Simulation summary

* PbO2 (I41/amd), +1% biaxial strain in the (100) plane: DFT-r2SCAN strain energy 1.987 meV/atom, mean in-plane stress (negative in compression) 1.930 GPa
* ZrAl₂CaO₆ (P4/mmm): MACE-MPA-0 (machine-learned potential) elastic stiffness coefficient c44 133.5 GPa, Poisson's ratio (Voigt–Reuss–Hill average) 0.222, speed of sound (longitudinal, polycrystalline) 8.784 km/s, shear sound speed (polycrystalline) 5.248 km/s, θD^el 802.6 K
* Au₃K₂CsSb₂ (R3̄m): OFR2 onset of the high-absorption region (α ≥ 10/μm) 1.754 eV, reflectivity R(λ = 589 nm) 42.18 %, refractive index n (λ = 589 nm) 4.133, extinction coefficient κ (λ = 589 nm) 1.499, refractive index n (λ = 193 nm) 1.184, extinction coefficient κ (λ = 193 nm) 1.343
* FeRbO₆I (P312), at 20 GPa: revPBE0 highest spin moment of any atom 1.847 Bohr magnetons
* Mg₃Sb₂O₈ (Cmce): MS-PBEl (remark: doubtful) directionally averaged hole effective mass (harmonic mean) 2.469 m0
* Cu₃Nb (Pm3̄m): MACE-MPA-0 (machine-learned potential) Voigt–Reuss–Hill shear modulus 23.99 GPa, Hill-averaged Young's modulus 67.64 GPa, elastic stiffness coefficient c11 134.7 GPa, elastic stiffness coefficient c12 119.6 GPa, elastic stiffness coefficient c44 49.39 GPa, Poisson's ratio (Voigt–Reuss–Hill average) 0.409
* Mn₂MgSSe₂ (Imm2): DFT-r2SCAN (remark: not the ground state) θD^el 245.8 K, directionally averaged hole effective mass (harmonic mean) 0.450 m0
* Zn2Co2CuO5 (Amm2): PET-OMat-S (machine-learned potential) wavenumber of the lowest-lying optical phonon at the Brillouin zone centre (negative if imaginary) -265.5 cm-1
* CaScAuSe3 (P21/m): DFT-HSE06 calculated energy band gap 0.2 eV
* Au₃V (Pm3̄m): vdW-DF-C09 magnetization M 0.8 Bohr magnetons per atom
* CuFeCl3I (P1): DFT (LDA) (remark: not the ground state; doubtful: it includes the strain energy of another functional's geometry) enthalpy of formation -0.7 eV per atom
* AgScSe₂ (P3̄m1), +2.25% biaxial strain in the (10-10) plane: mBJ directionally averaged hole effective mass (harmonic mean) 0.352 m0
* UFe4Si4 (I4/m), +1.2% biaxial strain in the (001) plane: DFT-PBEsol (remark: not the ground state) magnetization M 0.2 Bohr magnetons per atom
* PbMn₄Sr₂Si₃ (Amm2): optB86b-vdW D(E) averaged from about 0.2 eV below to about 0.2 eV above EF 0.496 states/eV per atom, spin polarisation near the Fermi level 7.21 %, highest spin moment of any atom 2.004 Bohr magnetons
* LaLuO3 (P3m1), -0.75% uniaxial strain along [11-20]: DFT-PBEsol a 3.761 Å, lattice parameter c 5.876 Å, mass density 8.412 g cm⁻³, mean nearest-neighbour distance 2.268 Å, shortest O nearest-neighbour distance 2.144 Å, longest center-to-vertex distance in the O coordination polyhedron 3.099 Å
* ZnTa₂C (R3̄m): DFT-r2SCAN atomic volume 14 A^3/atom
* PtS (Fm3̄m): RPA@r2SCAN enthalpy of formation 0.0 eV per atom; vs expt.: PtS (cooperite (B17), P42/mmc): formation enthalpy = -83.1 kJ/mol (298 K)
* ordered Cd₀.₈Zn₀.₂S (I4̄m2), -1.6% biaxial strain in the (001) plane: DFT-PBEsol onset of the high-absorption region (α ≥ 10/μm) 2.748 eV, reflectivity R(λ = 589 nm) 21.41 %, refractive index n (λ = 589 nm) 2.692, refractive index n (λ = 193 nm) 2.119, extinction coefficient κ (λ = 193 nm) 1.839
* NbP₂ (C2/m): DFT-HSE06 atomic volume 16 A^3/atom
* wurtz-stannite CdCu₂SiS₄, +1.5% biaxial strain in the (010) plane: DFT-HSE06 atomic volume 20 A^3/atom; vs expt.: unstrained CdCu2SiS4 (Pmn21): volume = 19.24 Å³/atom (diffraction)
* Cu₃YLa₂O₆ (C2/m), -1.5% biaxial strain in the (001) plane: DFT-PBEsol calculated energy band gap 2.5 eV
* Pt₆Sr₂Si (C2/m), +1.5% uniaxial strain along [100]: MACE-MPA-0 (machine-learned potential) strain energy 1.692 meV/atom, longitudinal stress in uniaxial tension (+) or compression (−) 1.888 GPa
* BiScO₃ (C2/m): DFT-r2SCAN enthalpy of formation -2.6 eV per atom
* 4H-Ge (P6₃/mmc), +3% uniaxial strain along [0001]: DFT-HSE06 calculated direct band gap 0.214 eV
* ZnRu₄Hf₃ (R3̄m): DFT-HSE06 enthalpy of formation -0.8 eV per atom
* Ag₄Mg₂Ca (I4/mmm): DFT-r2SCAN reflectivity R(λ = 589 nm) 81.36 %, refractive index n (λ = 589 nm) 0.957, extinction coefficient κ (λ = 589 nm) 4.087, refractive index n (λ = 193 nm) 0.805, extinction coefficient κ (λ = 193 nm) 1.352
* HfTi4S10 (P-3m1), +1.5% biaxial strain in the (0001) plane: rev-vdW-DF2 strain energy 4.196 meV/atom, mean in-plane stress (negative in compression) 2.366 GPa
* Zn₂Pb₂SeTe₃ (P4̄m2), at 3 GPa: DFT-PBEsol reflectivity R(λ = 589 nm) 43.65 %, refractive index n (λ = 589 nm) 4.008, extinction coefficient κ (λ = 589 nm) 1.836, refractive index n (λ = 193 nm) 1.352, extinction coefficient κ (λ = 193 nm) 2.063
* AgYSSe (P2₁), at 6 GPa: mTASK CBM effective mass 0.44 m0
* G-phase Al₁₂Mn, at 20 GPa: DFT (LDA) D(E) averaged from about 0.4 eV below to about 0.4 eV above EF 0.237 states/eV per atom
* PtRh₂Y₃ (P4/mmm): DFT-HSE06 atomic volume 20 A^3/atom
* ordered Ta₀.₅Nb₀.₅Pd₂ (Cmmm), +1% biaxial strain in the (001) plane: DFT-r2SCAN atomic volume 16 A^3/atom